First-principles data

Hg3SSe2 [P-3m1] by AM05 (remark: doubtful) => density of states within about 0.2 eV of the Fermi energy 0.489 states/eV per atom
rock-salt InN [Fm-3m] by PBE+D3(BJ) => volume per atom 13 Å³ per atom; vs measured: InN (P63mc): volume = 15.39 Å³/atom (diffraction)
anatase titanium(IV) oxide [No. 141] by PBEsol => theoretical VBM–CBM gap 2.1 eV; vs measured: band gap = 3.2 eV (anatase, bulk)
ZrSe$_3$ (zirconium triselenide) [No. 11], +0.75% axial strain in the [100] direction by GFN1-xTB (tight binding) => volume per atom 22 Å³ per atom; vs measured: unstrained ZrSe3 (P21/m): volume = 23.74 Å³/atom (diffraction)
Zn$_4$CdAu$_2$Fe [No. 166] by PET-OMat-S (machine-learned potential) => lowest optical-branch frequency at the BZ center (negative for an imaginary mode) 37.16 cm-1
Ta3W2C5 [I4/mmm], +0.8% biaxial strain in the (001) plane by PBE => a 3.162 Å, unit-cell edge length c 22.17 Å, density ρ 14.54 g/cm^3, ⟨d$_{NN}$⟩ 2.205 Å, distance from tungsten to the closest atom in its first coordination shell 2.214 Å, maximum distance from W to its first-shell neighbors 2.236 Å
low quartz (silicon(IV) oxide), (0001)-plane biaxial strain: -1% by GLLB-SC => theoretical VBM–CBM gap 9.8 eV; vs measured: unstrained SiO2 (quartz, P3121): band gap = 9.0 eV (approximate)
orthorhombic perovskite barium metatitanate, +3% axial strain in the [010] direction by PBEsol => maximum distance from O to its first-shell neighbors 1.970 Å, average lateral strain -0.291 %
SnMnZr [No. 189] by PBE => net magnetization 0.9 μB/atom
CoRu$_5$Si$_2$Ge [No. 38] by revPBE => net magnetization 0.2 μB/atom
SiGe [No. 156], uniaxial ε_[0001] = +1.5%, ε$_⊥$ = 0 by Tersoff (force field) (remark: without LO-TO splitting) => ω$_{max}$(Γ) 500 cm-1; vs measured: Si0.5Ge0.5 (diamond-type random alloy, Fd-3m): highest zone-centre phonon = 490 cm⁻¹ (film, 300 K, Raman scattering)
Ca4PtO6 [R-3c] by PBE (remark: doubtful: it includes the strain energy of another functional's geometry) => ΔH$_f$ -2.3 eV per atom
PtNiCu6 [P4/mmm] by EAM (force field) => elastic constant C$_{44}$ 90.54 GPa, polycrystalline Poisson's ratio ν (Hill average) 0.322, aggregate compressional wave velocity V$_P$ 4.469 km s⁻¹, v$_t$ (polycrystal) 2.290 km s⁻¹, Debye temperature (elastic) 337.1 K
K2WAgBr6 [Fm-3m], at 4 GPa by PBEsol => volume per atom 27 Å³ per atom
CdMnO2 [R-3m], at 5 GPa by LDA => net magnetization 1.2 μB/atom
GaFe$_2$ [No. 65], at 6 GPa by PBEsol => density of states within about 0.4 eV of the Fermi energy 0.886 states/eV per atom, highest spin magnetic moment among all atomic sites 1.854 Bohr magnetons